Calculations on MgAgAs-type LuNiSb (external pressure of 12 GPa) with PBEsol yield a minimum optical phonon frequency ω_min at the Γ point (imaginary modes negative) of 187.3 cm-1, an average lattice thermal conductivity at 300 K of 21.46 W/(m·K) and an average lattice thermal conductivity of the isotopically pure crystal at 300 K of 21.77 W/(m·K). In the lab, LuNiSb (F-43m) at ambient pressure shows a thermal conductivity of 5.9 W/(m K) (polycrystal, 300 K, less the electrons' part, laser flash). Calculations on As1 Cs2 Rb1 [Fm-3m] with SevenNet-l3i5 (machine-learned potential) yield a minimum optical phonon frequency ω_min at the Γ point (imaginary modes negative) of 38.17 cm-1. With r²SCAN, we obtain for CuPt-ordered In0.5Al0.5P a minimum optical phonon frequency ω_min at the Γ point (imaginary modes negative) of 82.67 cm-1, an average lattice thermal conductivity at 300 K of 42.04 W/(m·K), a phonon thermal conductivity perpendicular to the c-axis at 300 K of 47.82 W/(m·K), a lattice thermal conductivity in the c direction at 300 K of 30.48 W/(m·K) and an average lattice thermal conductivity of the isotopically pure crystal at 300 K of 42.24 W/(m·K). With HSE06, we obtain for ordered HgS0.75Se0.25 [I4/mmm] a minimum optical phonon frequency ω_min at the Γ point (imaginary modes negative) of 35.60 cm-1. With SG4, we obtain for Rh1 Sn1 [P6_3/mmc] a minimum optical phonon frequency ω_min at the Γ point (imaginary modes negative) of 150.5 cm-1. With r²SCAN, we obtain for YCuGa5 [P4/mmm] a minimum optical phonon frequency ω_min at the Γ point (imaginary modes negative) of 61.68 cm-1. Calculations on B1 Ga1 In1 P3 [P3m1] with MACE-MPA-0 (machine-learned potential) yield a minimum optical phonon frequency ω_min at the Γ point (imaginary modes negative) of 62.11 cm-1. Calculations on Al3 Co2 Mn1 [P4/mmm] with r²SCAN (remark: doubtful) yield a minimum optical phonon frequency ω_min at the Γ point (imaginary modes negative) of 165.9 cm-1. With r²SCAN, we obtain for Ba1 Cu1 Ga1 [P4/nmm] (remark: doubtful: it relaxed to a cell whose proportions differ from the given one's by over 8%) a minimum optical phonon frequency ω_min at the Γ point (imaginary modes negative) of -29.42 cm-1. Calculations on As2 B5 Bi2 Sb1 [R3m] (+1% (0001) biaxial strain) with r²SCAN yield a minimum optical phonon frequency ω_min at the Γ point (imaginary modes negative) of 51.69 cm-1. Calculations on ordered Mg0.4Zn0.6O [I-4m2] (-3% (001) biaxial strain) with PBEsol yield a minimum optical phonon frequency ω_min at the Γ point (imaginary modes negative) of 81.46 cm-1, an average lattice thermal conductivity at 300 K of 27.41 W/(m·K), a phonon thermal conductivity perpendicular to the c-axis at 300 K of 32.55 W/(m·K) and an average lattice thermal conductivity of the isotopically pure crystal at 300 K of 29.42 W/(m·K). With PBEsol, we obtain for ordered Cd0.25Mg0.75S0.5Te0.5 [Pm] a minimum optical phonon frequency ω_min at the Γ point (imaginary modes negative) of 37.76 cm-1. With HSE06, we obtain for Mg5 S2 Se2 Te2 Zn1 [P1] a minimum optical phonon frequency ω_min at the Γ point (imaginary modes negative) of 52.64 cm-1. With r2SCAN+D3(BJ), we obtain for ZrSSe [P-3m1] a minimum optical phonon frequency ω_min at the Γ point (imaginary modes negative) of 26.55 cm-1. Calculations on Ca1 In1 Mg1 [P4/nmm] (external pressure of 1 GPa) with PET-OMat-S (machine-learned potential) yield a minimum optical phonon frequency ω_min at the Γ point (imaginary modes negative) of 71.27 cm-1. With r²SCAN, we obtain for ordered K2Si0.5Ge0.5P2 [I222] (uniaxial strain ∥ [001]: +2%) a minimum optical phonon frequency ω_min at the Γ point (imaginary modes negative) of 79.45 cm-1, an orientationally averaged electronic relative permittivity εr,∞ of 5.163 and a n∞ (orientational average) of 2.272. With r²SCAN, we obtain for Ga2SeTe2 [Cc] (-1.5% biaxial strain in the (010) plane) a minimum optical phonon frequency ω_min at the Γ point (imaginary modes negative) of 42.06 cm-1, an orientationally averaged electronic relative permittivity εr,∞ of 8.109 and a n∞ (orientational average) of 2.848. With r²SCAN, we obtain for Bi1 Se2 Ti1 [P-6m2] a minimum optical phonon frequency ω_min at the Γ point (imaginary modes negative) of 38.18 cm-1. Calculations on L12 TaIr3 [Pm-3m] (at 2 GPa) with PET-MAD-S 1.6 (machine-learned potential) yield a minimum optical phonon frequency ω_min at the Γ point (imaginary modes negative) of 137.2 cm-1. With PET-OMat-S (machine-learned potential), we obtain for SnGe2Si5 [Pmm2] (-2.4% biaxial strain in the (100) plane) a minimum optical phonon frequency ω_min at the Γ point (imaginary modes negative) of 64.25 cm-1. With r²SCAN, we obtain for Ag3 Ca1 Ga2 [Cmmm] a minimum optical phonon frequency ω_min at the Γ point (imaginary modes negative) of 53.19 cm-1. With rigid-ion Morse (force field), we obtain for thortveitite-type Sc2Ge2O7 [C2/m] (-0.75% biaxial strain in the (100) plane) a minimum optical phonon frequency ω_min at the Γ point (imaginary modes negative) of 131.2 cm-1. Calculations on ordered Zr0.5Ti0.5Cu2In [P4/mmm] with PET-OMat-S (machine-learned potential) yield a minimum optical phonon frequency ω_min at the Γ point (imaginary modes negative) of 52.83 cm-1. Calculations on Lu2CCl2 [R-3m] (at 1.5 GPa) with SevenNet-l3i5+D3(BJ) (machine-learned potential) yield a minimum optical phonon frequency ω_min at the Γ point (imaginary modes negative) of 79.52 cm-1.